Computed values

Zr4NiCu (space group Cmmm) by r2SCAN meta-GGA -> mean atomic volume 18.9 Å³/atom
HgGaAlSe4 (space group I-4) by r²SCAN+rVV10 -> mean atomic volume 25.5 Å³/atom
Pt5AuSi (space group P4/mmm) by r2SCAN meta-GGA -> mean atomic volume 15.7 Å³/atom
Cr3RuN (space group Pm-3m) by r2SCAN meta-GGA -> mean atomic volume 11.8 Å³/atom
C5H12N8O8 (space group I-4) by r²SCAN+rVV10 -> mean atomic volume 8.3 Å³/atom; vs experiment: volume = 8.94 Å³/atom (293 K, diffraction)
Mg3Hf2In3 (space group Pmmm) by r2SCAN meta-GGA -> mean atomic volume 21.1 Å³/atom
AgPu2O8 (space group C2/m) by r2SCAN meta-GGA -> mean atomic volume 14.7 Å³/atom
PrPt (space group Cmcm) by r2SCAN meta-GGA -> mean atomic volume 24.7 Å³/atom
NiSbTe (space group Pmn21) by r2SCAN meta-GGA -> mean atomic volume 22.0 Å³/atom
Hf2FeRh (space group Fm-3m) by r2SCAN meta-GGA -> mean atomic volume 16.6 Å³/atom
Ba3Cu2Sn7 (space group Cmmm) by r2SCAN meta-GGA -> mean atomic volume 28.5 Å³/atom
Cu5AgAu6 (space group Immm) by r2SCAN meta-GGA -> mean atomic volume 15.0 Å³/atom
Au(O2)F (space group C2221) by r²SCAN+rVV10 -> mean atomic volume 13.4 Å³/atom
Ba8AgO2 (space group C2/c) by r²SCAN+rVV10 -> mean atomic volume 50.9 Å³/atom
Ni3IrSi2 (space group Pmc21) by r2SCAN meta-GGA -> mean atomic volume 11.6 Å³/atom
SrTeSe2 (space group Pm) by r²SCAN+rVV10 -> mean atomic volume 30.8 Å³/atom
LaCoP (space group I41md) by r2SCAN meta-GGA -> mean atomic volume 19.6 Å³/atom
Ca2NiIn3 (space group Pmm2) by r2SCAN meta-GGA -> mean atomic volume 24.6 Å³/atom
Fe3Co4Pt (space group P4/mmm) by r2SCAN meta-GGA -> mean atomic volume 11.9 Å³/atom
AgCdCl3 (space group C2/m) by r²SCAN+rVV10 -> mean atomic volume 23.9 Å³/atom
Sc6MgSb2 (space group P-62m) by r2SCAN meta-GGA -> mean atomic volume 23.7 Å³/atom
Ra3Ga2Ge4O14 (space group P321) by r2SCAN meta-GGA -> mean atomic volume 14.5 Å³/atom
Sc6Ni2Sb (space group Immm) by r2SCAN meta-GGA -> mean atomic volume 20.6 Å³/atom
ScGaI4 (space group C2/m) by r²SCAN+rVV10 -> mean atomic volume 37.1 Å³/atom